At the DFT-LDA level, Bi substituting for Te in SnTe2 in C2/m (1 in 16) shows a density of states within about 0.4 eV of the Fermi energy of 0.529 states/eV per atom.
According to r2SCAN meta-GGA, trigonal TaCr<sub>3</sub>Al<sub>2</sub>C<sub>2</sub> in #156 has a density of states within about 0.4 eV of the Fermi energy of 0.674 states/eV per atom.
At the r2SCAN+rVV10 level, a substitutional Cr impurity at the Al site in Cr3Si-type Nb<sub>3</sub>Al (1 in 16) shows a density of states within about 0.4 eV of the Fermi energy of 1.144 states/eV per atom.
According to WC, a substitutional Ta impurity at the Nb site (site 2 of 2) in trigonal Nb<sub>2</sub>TiSiC<sub>4</sub> in #156 (1 in 8) has a density of states within about 0.4 eV of the Fermi energy of 0.453 states/eV per atom.
At the HSE06 hybrid DFT level, a neutral Ga monovacancy in cubic MgCo<sub>6</sub>GaC<sub>2</sub> in #225 (40-atom cell) shows a density of states within about 0.4 eV of the Fermi energy of 0.275 states/eV per atom, a spin polarization ratio near the Fermi energy of -1.70 %, a cell spin magnetic moment of 33.07 μ_B and a highest spin moment of any atom of 1.673 μ_B.
According to r2SCAN meta-GGA, a neutral O interstitial defect in trigonal NbWCo<sub>4</sub> in #164 (36-atom cell) has a density of states within about 0.4 eV of the Fermi energy of 1.274 states/eV per atom.
According to r2SCAN+SOC, a substitutional Br impurity at the Cl site (1-fold site) in tetragonal K<sub>2</sub>NbCl<sub>6</sub> in #128 (1 in 24) has a density of states within about 0.4 eV of the Fermi energy of 0.783 states/eV per atom.
At the HSE06 hybrid DFT level, a neutral Ca-on-Ag antisite defect in cubic CaAgZn<sub>4</sub> in #216 (24-atom cell) shows a density of states within about 0.4 eV of the Fermi energy of 0.301 states/eV per atom.
According to DFT-LDA, AlB2-type CrB2 in P6/mmm has a density of states within about 0.4 eV of the Fermi energy of 0.749 states/eV per atom, a spin polarization ratio near the Fermi energy of 42.97 % and a highest spin moment of any atom of 0.964 μ_B. In experiments on it, the ordered moment is 0.5 μB (hexagonal C32 (AlB2-type), single crystal, for Cr, neutron scattering).
According to r2SCAN meta-GGA, Pt substituting for Si in TaSi2 in P3212 (1 in 18) has a density of states within about 0.4 eV of the Fermi energy of 0.293 states/eV per atom.
According to SCAN, a neutral Pt-on-Pd antisite defect in orthorhombic PtPdAl in #62 (24-atom cell) has a density of states within about 0.4 eV of the Fermi energy of 0.331 states/eV per atom.
According to HSE06 hybrid DFT, a neutral Ga-on-Rh antisite (4-fold site) in Ca2Rh3NiGa4 in P-4m2 (30-atom cell) has a density of states within about 0.4 eV of the Fermi energy of 0.366 states/eV per atom.